We ran PBEsol on B3N2As (space group I-4m2) and found that its theoretical E_gap is 0.57 eV.
When AgCuAl2Se4 (space group I-42m, No. 121) is calculated with PET-OMAD-S (machine-learned potential), the VRH shear modulus G is 22.15 GPa, the E_Hill is 59.63 GPa, the second-order elastic constant C11 is 82.70 GPa, the second-order elastic constant C12 is 56.94 GPa, the second-order elastic constant C13 is 54.41 GPa and the second-order elastic constant C33 is 85.12 GPa.
When RhNi2Zn3 (space group P4/mmm) is calculated with PBEsol, the frequency of the lowest Γ-point optical mode (negative values denote imaginary frequencies) is 119.4 cm-1, the phonon-limited basal-plane resistivity at room temperature is 5.888 μΩ-cm, the 300 K lattice-scattering resistivity along c is 8.159 μΩ-cm, the dimensionless electron–phonon coupling λel-ph is 0.123 and the electron mean free path at room temperature is 22.52 nm.
Experimentally, SrTiO3 (Pm-3m) has a formation enthalpy of -1671 kJ/mol (298 K, Kubaschewski's thermochemical tables). We ran r2SCAN+rVV10 on SrTiO3 (space group P21/m, No. 11) (remark: doubtful: it includes the strain energy of another functional's geometry) and found that its enthalpy of formation is -3.41 eV atom⁻¹.
When BaPtSb2 (space group P2/m, No. 10) is calculated with PBEsol, the Poisson's ratio (Voigt–Reuss–Hill average) is 0.290, the longitudinal sound velocity vl (polycrystalline) is 3.192 km s⁻¹, the S-wave velocity of the polycrystalline material is 1.735 km s⁻¹ and the Debye temperature derived from elastic moduli is 189.5 K.
We ran HSE06 on Rb2AlF6 (space group P-3m1, No. 164) (on the lattice of K2AlF6) and found that its electronic density of states near the Fermi level (within about 0.2 eV) is 0.986 states/eV per atom.
When TiAuIn2 (space group P4/mmm) is calculated with HSE12s+SOC, the frequency of the lowest Γ-point optical mode (negative values denote imaginary frequencies) is 58.63 cm-1.
We ran HSE06 on Y2Au2Ga (space group Cmmm, No. 65) and found that its theoretical E_gap is 0.00 eV.
We ran r2SCAN on ordered Sr0.5Ca0.5Si2 (space group I-4m2, No. 119) and found that its theoretical E_gap is 0.00 eV.
When LaScO3 (space group P-6m2) (on the lattice of LaYO3) is calculated with r2SCAN, the frequency of the lowest Γ-point optical mode (negative values denote imaginary frequencies) is -125.3 cm-1.
When ordered Si0.5Ge0.5 (space group Pmma, No. 51) is calculated with r2SCAN, the average volume per atom is 21.3 Å³/atom.
When Pt3Pd3Ag3In2Ga (space group Cmm2) is calculated with LDA (remark: doubtful: it includes the strain energy of another functional's geometry), the enthalpy of formation is -0.31 eV atom⁻¹.
When CsMgBeBr5 (space group P1, No. 1) (on the lattice of CsMgBeCl5) is calculated with PBEsol, the frequency of the lowest Γ-point optical mode (negative values denote imaginary frequencies) is 41.53 cm-1.
We ran optB88-vdW on HfZn3 (space group Pm-3m) and found that its average volume per atom is 16.4 Å³/atom.
When Sr3NbSn2O9 (space group P-3m1) (on the lattice of Ba3NbSn2O9) is calculated with vdW-DF-cx, the electronic density of states near the Fermi level (within about 0.4 eV) is 0.282 states/eV per atom.
When Ti2WAl5 (space group Pmmm, No. 47) is calculated with MACE-MPA-0 (machine-learned potential), the enthalpy of formation is -0.32 eV atom⁻¹.